r²SCAN predicts that Ga6 N1 P3 Sb2 (P3m1) (on the lattice of In6NP3Sb2) has a D(E) averaged from about 0.4 eV below to about 0.4 eV above E$_{F}$ of 0.117 states/eV per atom.

GGA-PBE gives N6 Nb4 Ta1 Zr1 (P3m1) (+0.75% biaxial strain in the (0001) plane) a D(E) averaged from about 0.4 eV below to about 0.4 eV above E$_{F}$ of 0.255 states/eV per atom.

GGA-PBEsol gives Al2 C2 Ti1 W3 (P$\bar{6}$m2) a D(E) averaged from about 0.4 eV below to about 0.4 eV above E$_{F}$ of 0.537 states/eV per atom, a configurational energy (P3m1 ordering taken as zero) of 18.16 meV per atom, a Voigt–Reuss–Hill shear modulus of 116.9 GPa, a Hill Young's modulus E$_{H}$ of 294.8 GPa and a highest Γ-point phonon frequency of the simulation cell of 710.0 cm^-1.

r²SCAN+rVV10 predicts that Ge7 Si1 Sn4 (P3m1) (-0.8% biaxial strain in the (0001) plane) has a D(E) averaged from about 0.4 eV below to about 0.4 eV above E$_{F}$ of 0.109 states/eV per atom.

GGA-PBEsol gives Mn1 O4 W1 (Cmmm) (spins alternating (010) planes) a D(E) averaged from about 0.4 eV below to about 0.4 eV above E$_{F}$ of 0.365 states/eV per atom, a max. atomic spin moment m$_{s}$ of 3.311 μB and an energy referenced to the solution from a ferromagnetic initial guess of -67.66 meV per Mn atom. Experiment gives Mn1 O4 W1 (wolframite, monoclinic P2/c) an ordered moment of 4.5 μB (for Mn, 9 K, neutron diffraction).

GGA-PBE predicts that Al2 C4 Nb3 Ti3 (P3m1) has a D(E) averaged from about 0.4 eV below to about 0.4 eV above E$_{F}$ of 0.324 states/eV per atom.

r²SCAN gives O9 Ru1 Sr3 Ti1 Zr1 (P3m1) a D(E) averaged from about 0.4 eV below to about 0.4 eV above E$_{F}$ of 0.161 states/eV per atom, a near-E$_{F}$ spin polarization of -99.16 % and a max. atomic spin moment m$_{s}$ of 1.113 μB.

GGA-PBEsol gives Fe1 Mn1 Ni2 (Pmmm) (on the lattice of MnFePt2) a D(E) averaged from about 0.4 eV below to about 0.4 eV above E$_{F}$ of 0.944 states/eV per atom and a max. atomic spin moment m$_{s}$ of 3.585 μB.